Compound  Space group  Case  Functional  Remark  Result  expt.
MnS  R-3m  +3.6% (0001) biaxial strain  GGA-PBEsol  -  mean atomic volume 16.6 Å³/atom  unstrained MnS (F-43m): volume = 21.95 Å³/atom (diffraction)
W<sub>6</sub>PtAl  Pm-3  -  PET-OMat-S (machine-learned potential)  without LO-TO splitting  maximum zone-center phonon frequency (no LO-TO splitting) 326 cm⁻¹  -
In<sub>2</sub>ScBN<sub>4</sub>  Cm  -  GGA-PBEsol  -  average In-site bond length (4 nearest neighbors) 2.146 Å  -
Li<sub>2</sub>Cu<sub>2</sub>NCl  Immm  +1.5% (010) biaxial strain  r²SCAN  doubtful  hole conductivity effective mass (directional harmonic mean) 1.408 mₑ  -
HfTaC<sub>2</sub>  R-3m  keeping the HfZrC<sub>2</sub> lattice  LDA  -  density of electronic states g(E) within roughly 0.2 eV on either side of the Fermi level 0.311 states/eV per atom; average v<sub>F</sub> 6.814 10⁵ m/s  -
IrCo  R-3m  [0001] axis strained uniaxially by +2.4%  GGA-PBEsol  -  avg. transverse strain ε<sub>T</sub> -0.370 %  -
Ti<sub>3</sub>Ta<sub>3</sub>Al<sub>2</sub>C<sub>4</sub>  P-3m1  -  r²SCAN  -  density of electronic states g(E) within roughly 0.4 eV on either side of the Fermi level 0.293 states/eV per atom  -
monoclinic Nb6C5  C2/m  +4.5% biaxial strain in the (010) plane, other dimensions held  PET-OMat-S (machine-learned potential)  -  energy relative to the unstrained structure 76.39 meV atom⁻¹; mean in-plane stress σ<sub>∥</sub> (positive = tensile) 19.65 GPa  -
BaLa<sub>3</sub>As<sub>3</sub>S  P-6m2  -  GGA-PBEsol  doubtful: the cell is unstable against strain in DFT  elastic stiffness constant C<sub>11</sub> 57.54 GPa; elastic stiffness constant C<sub>12</sub> 77.71 GPa; elastic stiffness constant C<sub>13</sub> 17.50 GPa; elastic stiffness constant C<sub>33</sub> 102.0 GPa; elastic stiffness constant C<sub>44</sub> 17.38 GPa  -
TaWAs<sub>2</sub>  Pmm2  -1.5% uniaxial deformation along [001], cell otherwise fixed  PET-OMAD-S (machine-learned potential)  -  energy relative to the unstrained structure 2.955 meV atom⁻¹; tension-positive uniaxial stress -3.919 GPa  -
GeSi<sub>2</sub>O<sub>6</sub>  C222  -  GGA-PBE  doubtful: it includes the strain energy of another functional's geometry  formation energy from the elements -2.39 eV atom⁻¹  -
Cs<sub>2</sub>AgSbCl<sub>6</sub> double perovskite  Fm-3m  +1.5% (001) biaxial strain  GGA-PBEsol  -  mass per unit volume 3.919 g/cc; mean nearest-neighbour distance 2.847 Å; minimum first-shell coordination distance d<sub>min</sub> of Cl 2.582 Å; longest Cl–X distance (X = first-shell neighbor) 2.710 Å; out-of-plane strain normal to (001) -1.238 %  -
ZrTaB<sub>2</sub>  P4/mmm  keeping the ZrTaC<sub>2</sub> lattice  r2SCAN+rVV10  -  density of electronic states g(E) within roughly 0.2 eV on either side of the Fermi level 0.273 states/eV per atom; average v<sub>F</sub> 8.703 10⁵ m/s  -
B27 TiSi  -  -  GGA-PBEsol  -  mass per unit volume 4.180 g/cc; mean nearest-neighbour distance 2.554 Å; lattice constant a 5.887 Å; length of lattice vector b 2.765 Å; unit-cell parameter c 7.415 Å; average Ti-site bond length (10 nearest neighbors) 2.745 Å  density = 4.34 g/cm³ (orthorhombic, printed as specific gravity), a = 6.55, b = 3.64, c = 4.99 Å (published cell of synthetic TiSi, on the paper's own axes)
Fe<sub>2</sub>RhPd  P4/mmm  -  LDA  not the ground state  net spin moment 1.66 Bohr magnetons per atom  -
InB5N3P3  Amm2  -  LDA  -  conduction-band effective mass 0.10 mₑ  -